Computed values

coesite (SiO2) in C2/c, -1% biaxial strain in the (100) plane
functional: hybrid DFT (HSE06)
calculated minimum direct band gap: 7.949 eV
median optical excitation energy: 15.62 eV
lab value: unstrained SiO2 (P42/mnm): optical gap 8.75 eV (single crystal, 290 K, optical absorption threshold)

CaV2O6 in P-31m
functional: CHGNet 0.3.0 (machine-learned potential)
remark: without LO-TO splitting
ω_max(Γ): 625 1/cm
lab value: CaV2O6 (C2/m): highest zone-centre phonon 958 cm⁻¹ (powder, Raman spectroscopy)

SnHBr3 in P63
functional: rVV10
electron effective mass m*: 0.84 m0

Cl5MnNa3 in I4/mcm, #140
functional: DFT (PBEsol)
remark: doubtful: the cell is unstable against strain in DFT
elastic stiffness coefficient c11: 24.95 GPa
elastic stiffness coefficient c12: 13.30 GPa
elastic stiffness coefficient c13: 14.14 GPa
elastic stiffness coefficient c33: 22.97 GPa
elastic stiffness coefficient c44: -1.37 GPa

TaNiGa in P-62m
functional: DFT (LDA)
remark: doubtful: it includes the strain energy of another functional's geometry
energy per atom referenced to the F-43m structure: 19.79 meV atom⁻¹

Ge2Ni4Si2Zr3 in Immm, #71
functional: hybrid DFT (HSE06)
ΔHf: -0.90 eV atom⁻¹

manganese aluminium boride MAB phase in Cmmm, #65, under uniaxial strain of +2% in the [001] direction, other dimensions fixed
functional: PBEsol+DMFT
largest persistent d-electron local moment in the paramagnet: 0.554 Bohr magnetons
max. instantaneous d moment: 1.903 Bohr magnetons
mass enhancement factor: 1.709

Co4Pt in I4/m, #87, parallel (FM) spin order
functional: DFT (LDA)
volume per atom: 11.1 Å³ per atom

Ba2LaNbO6 in C2/m, #12, +3% uniaxial strain parallel to [010]
functional: hybrid DFT (HSE06)
calculated minimum direct band gap: 4.673 eV
strain energy per atom: 5.932 meV atom⁻¹
σ (uniaxial, tension positive): 4.118 GPa

ordered Mo0.75W0.25Te2 in Imm2, #44
functional: r²SCAN+rVV10
longest W–X distance (X = first-shell neighbor): 2.726 Å

ordered ScTe0.75Se0.25 in Cmmm, #65, +2.4% uniaxial strain parallel to [100]
functional: DFT (r2SCAN)
DOS within ~0.2 eV of EF: 0.618 states/eV per atom
strain energy per atom: 2.781 meV atom⁻¹
σ (uniaxial, tension positive): 1.582 GPa

zinc monoselenide in P6_3/mmc, #194
functional: sX-LDA
calculated minimum direct band gap: 0.850 eV
lab value: ZnSe (F-43m): band gap 2.7 eV (p-type)

Co2V3 in C2/c, #15, same cell size and shape as Mn3Co2
functional: DFT (PBEsol)
DOS within ~0.2 eV of EF: 1.141 states/eV per atom

AsLiSSe in Cm, #8, (100) in-plane biaxial strain of +0.5%
functional: DFT (PBEsol)
strong-absorption onset (α = 10 μm⁻¹): 0.601 eV
reflectance at 589 nm: 50.79 %
real refractive index (589 nm): 2.550
extinction coefficient κ (λ = 589 nm): 2.850
real refractive index (193 nm): 2.067
extinction coefficient κ (λ = 193 nm): 1.776

cadmium diarsenate in P-1, #2
functional: MACE-MPA-0 (machine-learned potential)
volume per atom: 14.5 Å³ per atom
lab value: Cd2As2O7 (C2/m): volume 13.55 Å³/atom (293 K, diffraction)

GaO2Ta in R-3m, #166
functional: MACE-MPA-0 (machine-learned potential)
modulus of rigidity (Hill average): 40.43 GPa
VRH Young's modulus: 103.1 GPa
elastic stiffness coefficient c11: 189.1 GPa
elastic stiffness coefficient c12: 110.4 GPa
elastic stiffness coefficient c13: 10.08 GPa
elastic stiffness coefficient c33: 113.4 GPa

Pd8Rh in I4/mmm, #139, (001) in-plane biaxial strain of +1.5%
functional: SCAN
DOS within ~0.2 eV of EF: 2.076 states/eV per atom

Fe3GeO4 in I-42m, #121, 1.5 GPa
functional: hybrid DFT (HSE06)
remark: not the ground state
calculated energy gap: 0.00 eV

ordered ZnSe0.2Te0.8 in Cm, #8, +2% uniaxial strain parallel to [001]
functional: Stillinger-Weber (force field)
volume per atom: 27.4 Å³ per atom

AlNTi2 MAX phase, (11-20) in-plane biaxial strain of +1.5%
functional: DFT (r2SCAN)
calculated energy gap: 0.00 eV
lab value: unstrained AlNTi2 (MAX phase, P63/mmc): band gap 0 eV (a metal, no gap)

Ga3Al2P4As in R3m
functional: hybrid DFT (HSE06)
calculated minimum direct band gap: 2.414 eV

ordered Al2Te0.75Se0.25 in Amm2, #38
functional: mBEEF
DOS within ~0.4 eV of EF: 0.310 states/eV per atom

Fe2GaTi in P4/mmm, #123
functional: DFT (PBEsol)
ΔHf: -0.40 eV atom⁻¹

Ca2Sb3AsP2 in P1, on the lattice of Ba2Sb3AsP2
functional: r²SCAN-L
calculated energy gap: 0.43 eV

Cd2Hg2Te5Zn in I-4m2, #119
functional: hybrid DFT (HSE06)
calculated minimum direct band gap: 0.933 eV

CsMg2Sb2Tl in P-3m1, #164
functional: TASK
directional harmonic mean hole mass ⟨1/mh*⟩⁻¹: 0.545 m0

Cr4GaMo in F-43m, #216
functional: hybrid DFT (HSE06)
ΔHf: 0.74 eV atom⁻¹

cubic caesium lead bromide in Pm-3m, #221
functional: TPSS
remark: doubtful: it includes the strain energy of another functional's geometry
energy per atom referenced to the Pnma structure: 3.85 meV atom⁻¹

Ag2Rb2Se4Zr in C222, #21, 2 GPa
functional: LAK
strong-absorption onset (α = 10 μm⁻¹): 3.015 eV
reflectance at 589 nm: 19.19 %
real refractive index (589 nm): 2.559
extinction coefficient κ (λ = 589 nm): 0.000
real refractive index (193 nm): 1.822
extinction coefficient κ (λ = 193 nm): 1.119

C2N2S2Se in Pnma, #62, 1 GPa
functional: DFT (LDA)
electron effective mass m*: 0.66 m0

MnFe6Ga6 in Immm
functional: TM
remark: doubtful: it includes the strain energy of another functional's geometry
ΔHf: -0.22 eV atom⁻¹

A-type yttrium(III) oxide, -2.4% uniaxial strain parallel to [1-100]
functional: DFT (r2SCAN)
electron effective mass m*: 0.80 m0